Formula; Symmetry; Method; Bulk modulus [GPa]; observed
DyCoSi3; #107; DFT (r2SCAN); 134; -
HfNF; #166; DFT (r2SCAN); 200; -
alpha-GaN; -; DFT (r2SCAN); 197; bulk modulus 193 GPa (hexagonal, isotropic Voigt average from measured single-crystal stiffnesses)
YAlO3; #74; DFT (r2SCAN); 207; YAlO3 (Pnma): bulk modulus 192 GPa
BP; #156; DFT (r2SCAN); 170; BP (cubic zinc-blende, F-43m): bulk modulus 179 GPa (single crystal, 300 K, single-crystal synchrotron XRD in diamond anvil cell)
Zr2Al5Sn; P4/mmm; DFT (r2SCAN); 106; -
LiPN2; #33; DFT (r2SCAN); 142; -
SnGe2O6; #136; r2SCAN+rVV10; 241; -
Ni2InGa2; #164; DFT (r2SCAN); 128; -
Nb3Ru2CuSn3; #44; DFT (r2SCAN); 155; -
NaLuS2; #166; DFT (r2SCAN); 52; -
IrPS; #29; DFT (r2SCAN); 202; -
Ir5Ga4Sn; I4mm; DFT (r2SCAN); 219; -
SrPd5; P6/mmm; DFT (r2SCAN); 121; -
ordered Mg0.5Zn0.5S; #122; DFT (r2SCAN); 68; -
TaO(AsO4); #19; DFT (r2SCAN); 57; -
delafossite AuAlO2; #166; DFT (r2SCAN); 195; -
ZnBeS2; #115; DFT (r2SCAN); 87; -